DFT results

GaMn2C (space group P63/mmc, #194), on the lattice of Mo2GaC | DFT-HSE06 | calculated Eg: 0.00 eV
half-Heusler IrNbGe (space group F-43m, #216), -3% uniaxial strain along [111] | DFT-HSE06 | calculated Eg: 1.24 eV
Mo4N3 (space group I4/mmm, #139) | DFT-HSE06 | calculated Eg: 0.00 eV
hexagonal zirconium monoxide, -0.8% uniaxial strain along [1-100] | DFT-PBEsol | calculated Eg: 0.00 eV
Hf2TaNbGe2 (space group Immm), +1.5% shear strain between [001] and [010] | HSEsol+SOC | calculated Eg: 0.00 eV
ordered InP0.5As0.5 (space group R-3m, #166) | DFT-r2SCAN | calculated Eg: 0.50 eV
GaBNP (space group P3m1, #156), at 4 GPa | MN12-SX | calculated Eg: 1.35 eV
Ti2ZrSiO8 (space group Cmmm, #65) | TM | calculated Eg: 2.03 eV
TaCuO3 (space group R-3c, #167) | PBEsol+U | calculated Eg: 1.18 eV [experimental value: band gap 2.23 eV (powder, diffuse reflectance)]
Ca2MgTe3 (space group Cc) | DFT-PBEsol | calculated Eg: 2.75 eV
ordered AlAs0.4Sb0.6 (space group R3m, #160) | DFT-PBEsol | calculated Eg: 0.40 eV
GaSc2Y3N6 (space group P4/mmm, #123), on the lattice of Y3Sc2InN6 | LDA (VWN) (remark: doubtful: the result may have an error that comes from the set-up or the analysis) | calculated Eg: 0.00 eV